Calculated properties

Compound; Symmetry; System; Theory; Result; measured
ThPt2Ge2 (thorium platinum germanide); No. 129; -; r2SCAN meta-GGA; "lattice constant a 4.388 Å; lattice constant c 9.898 Å; density 13.37 g/cm³; mean distance to the nearest neighbour 2.646 Å"; -
Ag2CdVF8; I-4; -; PBE+U; "lattice constant a 5.667 Å; lattice constant c 10.36 Å"; -
YLuO3 (yttrium lutetium oxide); No. 164; +1% biaxial strain parallel to (0001); GGA-PBEsol; "lattice constant a 3.620 Å; lattice constant c 11.29 Å; density 8.085 g/cm³; mean distance to the nearest neighbour 2.239 Å; shortest distance from Lu to its first shell of neighbours 2.160 Å; longest distance from Lu to its first shell of neighbours 2.498 Å"; -
ZnGeNAs; P3m1; at 5 GPa; GGA-PBE; "lattice constant a 3.472 Å; lattice constant c 6.269 Å; density 5.758 g/cm³; mean distance to the nearest neighbour 2.112 Å; shortest distance from As to its first shell of neighbours 2.388 Å; longest distance from As to its first shell of neighbours 2.449 Å"; -
Hf3ZrO8; Amm2; -; r2SCAN meta-GGA; "lattice constant a 3.572 Å; lattice constant b 7.141 Å; lattice constant c 10.37 Å; density 9.472 g/cm³; mean distance to the nearest neighbour 2.056 Å"; -
BaFe2S3 (barium iron sulfide); No. 63; -; GGA-PBEsol; "lattice constant a 8.590 Å; lattice constant b 10.38 Å; lattice constant c 5.107 Å; density 5.037 g/cm³; mean distance to the nearest neighbour 2.312 Å; shortest distance from Ba to its first shell of neighbours 3.193 Å"; a = 8.784, b = 11.219, c = 5.286 Å (diffraction, on the paper's own axes)
Ta2VC3 (tantalum vanadium carbide); No. 71; +2.4% biaxial strain parallel to (001); r2SCAN meta-GGA; "lattice constant a 3.174 Å; lattice constant b 4.493 Å; lattice constant c 9.163 Å; density 11.41 g/cm³; mean distance to the nearest neighbour 2.188 Å; shortest distance from V to its first shell of neighbours 2.179 Å"; -
21R-SiC; No. 160; under uniaxial strain of +1.5% in the [1-100] direction; GGA-PBEsol; "lattice constant a 3.113 Å; lattice constant c 52.83 Å; density 3.183 g/cm³; mean distance to the nearest neighbour 1.891 Å; shortest distance from C to its first shell of neighbours 1.890 Å; longest distance from C to its first shell of neighbours 1.904 Å"; "unstrained SiC (21R, R3m): a = 3.073, c = 52.78 Å; unstrained SiC (phase not stated): density 3.2 g/cm³ (fibre)"
intermetallic FeCoPtNi5; No. 123; -; GGA-PBE; "lattice constant a 3.602 Å; lattice constant c 7.198 Å; density 10.73 g/cm³; mean distance to the nearest neighbour 2.512 Å; shortest distance from Ni to its first shell of neighbours 2.500 Å; longest distance from Ni to its first shell of neighbours 2.593 Å"; -
In2Ga3AlN6 (indium gallium aluminum nitride); No. 8; -; GGA-PBE; "lattice constant a 12.29 Å; lattice constant b 3.307 Å; lattice constant c 7.866 Å; density 5.911 g/cm³; mean distance to the nearest neighbour 1.979 Å; β of the conventional cell 105.0 °"; -
InGa5Se4S2; No. 8; +2.4% biaxial strain parallel to (100); PBE+D3(BJ); "lattice constant a 15.96 Å; lattice constant b 3.856 Å; lattice constant c 12.10 Å; density 4.698 g/cm³; mean distance to the nearest neighbour 2.437 Å; shortest distance from In to its first shell of neighbours 2.525 Å"; -
CdHgZn2S4 (cadmium mercury zinc sulfide); No. 8; -2% biaxial strain parallel to (100); GGA-PBEsol; "lattice constant a 13.47 Å; lattice constant b 3.871 Å; lattice constant c 6.694 Å; density 5.519 g/cm³; mean distance to the nearest neighbour 2.358 Å; shortest distance from Hg to its first shell of neighbours 2.487 Å"; -
InGaNAs; No. 156; +2.4% biaxial strain parallel to (0001); GGA-PBEsol; "lattice constant a 3.692 Å; lattice constant c 6.490 Å; density 5.926 g/cm³; mean distance to the nearest neighbour 2.249 Å; shortest distance from In to its first shell of neighbours 2.159 Å; longest distance from In to its first shell of neighbours 2.159 Å"; -
ordered MnS0.5Se0.5; No. 99; +1% biaxial strain parallel to (001); rVV10; "lattice constant a 4.013 Å; lattice constant c 5.240 Å; density 4.346 g/cm³; mean distance to the nearest neighbour 2.398 Å; shortest distance from Se to its first shell of neighbours 2.496 Å; longest distance from Se to its first shell of neighbours 2.496 Å"; -
Ta2NbMoP4 (tantalum niobium molybdenum phosphide); No. 156; +1.5% biaxial strain parallel to (0001); r2SCAN meta-GGA; "lattice constant a 3.353 Å; lattice constant c 12.98 Å; density 8.868 g/cm³; mean distance to the nearest neighbour 2.518 Å; shortest distance from Mo to its first shell of neighbours 2.482 Å; longest distance from Mo to its first shell of neighbours 2.483 Å"; -
TaW2MoS8 (tantalum tungsten molybdenum sulfide); No. 187; +0.5% biaxial strain parallel to (0001); PBE+D3(BJ); "lattice constant a 3.206 Å; lattice constant c 24.05 Å; density 6.989 g/cm³; mean distance to the nearest neighbour 2.424 Å; shortest distance from W to its first shell of neighbours 2.418 Å; longest distance from W to its first shell of neighbours 2.418 Å"; -